Simulation summary

We ran HSE06 on TlLi₂SbBr₆ in R3̄ and found that its a is 6.956 Å, its c lattice constant is 24.07 Å, its crystallographic density Dx is 4.048 g/cm³ and its average nearest-neighbor distance is 2.802 Å.
When ZnBaO₂ in Cmcm ((001) plane strained biaxially by -1.5%) is calculated with HSE06, the a is 3.425 Å, the cell length b is 11.80 Å, the c lattice constant is 6.039 Å, the crystallographic density Dx is 6.387 g/cm³, the average nearest-neighbor distance is 2.167 Å and the maximum distance from Ba to its first-shell neighbors is 2.725 Å.
When Zn₃SSe₂ in I4̄m2 is calculated with r²SCAN, the a is 3.940 Å, the c lattice constant is 16.71 Å, the crystallographic density Dx is 4.943 g/cm³, the average nearest-neighbor distance is 2.400 Å, the shortest bond length from S to its first coordination sphere is 2.359 Å and the maximum distance from S to its first-shell neighbors is 2.359 Å.
When Ga₂InAuLa in C2 is calculated with r²SCAN, the a is 6.260 Å, the cell length b is 11.25 Å, the c lattice constant is 4.391 Å, the crystallographic density Dx is 8.853 g/cm³, the average nearest-neighbor distance is 2.723 Å and the Au–neighbour distance averaged over the 5 closest atoms is 2.638 Å.
Measurements on CrSb2 (loellingite, Pnnm) find a density of 7.24 g/cm³. We ran r²SCAN on CrSb₂ in I4/mcm and found that its a is 6.651 Å, its c lattice constant is 5.972 Å, its crystallographic density Dx is 7.431 g/cm³, its average nearest-neighbor distance is 2.919 Å and its Cr–neighbour distance averaged over the 10 closest atoms is 2.932 Å.
Experimentally, ZnGeAs2 (I-42d) has a = 5.672, c = 11.153 Å (chalcopyrite, 298 K) and a density of 5.32 g/cm³ (chalcopyrite). We ran HSE06 on chalcopyrite ZnGeAs₂ in I4̄2d and found that its a is 5.700 Å, its c lattice constant is 11.22 Å, its crystallographic density Dx is 5.246 g/cm³ and its average nearest-neighbor distance is 2.449 Å.
When TiZr₂HfO₈ in Cmm2 is calculated with r²SCAN, the a is 6.764 Å, the cell length b is 6.774 Å, the c lattice constant is 6.356 Å, the crystallographic density Dx is 6.122 g/cm³ and the average nearest-neighbor distance is 2.023 Å.
We ran r²SCAN on La2SbTe in C2/m and found that its a is 6.530 Å, its cell length b is 6.521 Å, its c lattice constant is 6.520 Å, its crystallographic density Dx is 6.306 g/cm³, its average nearest-neighbor distance is 3.260 Å and its Sb–neighbour distance averaged over the 6 closest atoms is 3.262 Å.
We ran GGA-PBEsol on ordered Sn₀.₂₅Ge₀.₇₅Te₂ in P4̄ (remark: doubtful) and found that its a is 5.950 Å.
We ran GGA-PBEsol on SnPb₅S₅Te in P3m1 and found that its a is 4.110 Å, its c lattice constant is 22.27 Å, its crystallographic density Dx is 7.353 g/cm³ and its average nearest-neighbor distance is 2.906 Å.
When AlGaHgTe₄ in I4̄ is calculated with r²SCAN, the a is 6.214 Å, the c lattice constant is 11.93 Å, the crystallographic density Dx is 5.825 g/cm³, the average nearest-neighbor distance is 2.668 Å and the Te–neighbour distance averaged over the 3 closest atoms is 2.709 Å.
When VNi₂PO₇ in Cm is calculated with HSE06, the a is 6.297 Å, the cell length b is 8.401 Å, the c lattice constant is 4.717 Å, the crystallographic density Dx is 4.238 g/cm³, the average nearest-neighbor distance is 1.675 Å and the conventional unit cell angle β is 102.2 deg.
We ran GGA-PBEsol on Mg₂BaO₃ in Immm ((010) plane strained biaxially by -1.5%) and found that its a is 3.515 Å, its cell length b is 4.228 Å, its c lattice constant is 10.44 Å, its crystallographic density Dx is 5.005 g/cm³, its average nearest-neighbor distance is 2.128 Å and its shortest bond length from Mg to its first coordination sphere is 1.989 Å.
We ran r²SCAN on TiSi₄C₅ in I4̄ ((001) plane strained biaxially by +2.4%) and found that its a is 7.164 Å, its c lattice constant is 4.348 Å, its crystallographic density Dx is 3.278 g/cm³, its average nearest-neighbor distance is 1.919 Å, its shortest bond length from C to its first coordination sphere is 1.903 Å and its maximum distance from C to its first-shell neighbors is 2.045 Å.
Measurements on unstrained Zn4InGaO7 (P63/mmc) find a = 3.285, c = 32.906 Å (single crystal, single-crystal XRD). We ran r²SCAN on Zn4InGaO7 in P63/mmc (-1.2% biaxial strain in the (0001) plane) and found that its a is 3.240 Å, its c lattice constant is 33.18 Å, its crystallographic density Dx is 6.146 g/cm³, its average nearest-neighbor distance is 1.967 Å, its shortest bond length from Zn to its first coordination sphere is 1.958 Å and its maximum distance from Zn to its first-shell neighbors is 1.977 Å.
We ran r²SCAN on CuSi₂P₃ in Imm2 and found that its a is 3.680 Å, its cell length b is 11.02 Å, its c lattice constant is 5.266 Å, its crystallographic density Dx is 3.306 g/cm³, its average nearest-neighbor distance is 2.234 Å and its shortest bond length from Cu to its first coordination sphere is 2.258 Å.